DFT results

Within HSE, Pb₂VMo₂Se₁₀ in P3̄m1 (in the Sn₂VMo₂Se₁₀ lattice) is found to have a calculated VBM–CBM gap of 0.00 eV.
CuAsN₂ in I4̄2d (in the CuPN₂ lattice) was studied in r²SCAN, where its calculated VBM–CBM gap equals 1.07 eV.
V₄TaIr₅ in P4/mmm was studied in r²SCAN, where its calculated VBM–CBM gap equals 0.00 eV.
Within AK13, massicot (PbO) is found to have a calculated VBM–CBM gap of 2.99 eV. As measured, PbO (Pbcm) has a band gap of 2.5 eV (orthorhombic beta).